Calculated properties

Calculations on MoSi2-type Ti2Zn with r²SCAN yield an atomic volume of 16.1 A^3/atom.
Calculations on Na2ZnGeSe4 (space group No. 82) with r2SCAN+rVV10 yield an atomic volume of 25.6 A^3/atom.
With r2SCAN+U, we obtain for NiFeBr2Cl2 (space group No. 74) an atomic volume of 23.5 A^3/atom.
With PBEsol, we obtain for Li5CoNi2Si4 (space group P-3m1) an atomic volume of 11.4 A^3/atom.
Calculations on Na3Cr4O8 (space group R-3m) with PBE yield an atomic volume of 10.6 A^3/atom.
Experimentally, Ba2YCu3O6 (P4/mmm) has a volume of 14.75 Å³/atom (diffraction). Calculations on tetragonal Ba2YCu3O6 with r²SCAN yield an atomic volume of 14.7 A^3/atom.
With r²SCAN, we obtain for CaBeVN3 (space group No. 9) an atomic volume of 12.8 A^3/atom.
With r²SCAN, we obtain for Gd3Sn2Si (space group No. 63) an atomic volume of 26.3 A^3/atom.
Calculations on ZnMnF4 (space group I41md) with r²SCAN yield an atomic volume of 12.3 A^3/atom.
With r²SCAN, we obtain for Sc2Ni2AlSi (space group Pmc21) an atomic volume of 15.3 A^3/atom.
Measurements on TlPbI3 (Cmcm) find a volume of 40.81 Å³/atom (diffraction). With HSEsol, we obtain for thallium lead iodide (TlPbI3) (space group No. 63) an atomic volume of 40.2 A^3/atom.
With r2SCAN+rVV10, we obtain for TlLaHf2S6 (space group Pmn21) an atomic volume of 23.1 A^3/atom.
Calculations on CsCl2 (space group No. 137) with r²SCAN yield an atomic volume of 40.0 A^3/atom.
When TiRh (P4/mmm) is measured, the volume is 14.95 Å³/atom (diffraction). Calculations on B2 TiRh with r²SCAN yield an atomic volume of 14.8 A^3/atom.
With r2SCAN+U, we obtain for CaLuFeO4 (space group P4/nmm) an atomic volume of 12.1 A^3/atom.
Calculations on SrV2B6 (space group Immm) with r²SCAN yield an atomic volume of 10.0 A^3/atom.
Calculations on Ca2MgMn2As2O2 (space group No. 119) with r²SCAN yield an atomic volume of 16.7 A^3/atom.
Calculations on GeSb4Te4 (space group No. 164) with PBE yield an atomic volume of 31.8 A^3/atom.
When MgV2O6 (C2/m) is measured, the volume is 11.28 Å³/atom (diffraction). With r2SCAN+rVV10, we obtain for brannerite-type magnesium metavanadate an atomic volume of 10.9 A^3/atom.
With r2SCAN+rVV10, we obtain for Cs2Co2O5 (space group R-3m) an atomic volume of 18.3 A^3/atom.
Calculations on TlLuS2 (space group No. 194) with HSE06 yield an atomic volume of 25.3 A^3/atom.
Calculations on Mo5Si2N8 (space group No. 160) with r²SCAN yield an atomic volume of 10.3 A^3/atom.
Calculations on BaTiTe3 (space group No. 62) with r2SCAN+rVV10 yield an atomic volume of 31.5 A^3/atom.
Measurements on ZrTe (Pnma) find a volume of 24.20 Å³/atom (293 K, diffraction). With PBE, we obtain for MnP-type ZrTe (space group Pnma) an atomic volume of 24.7 A^3/atom.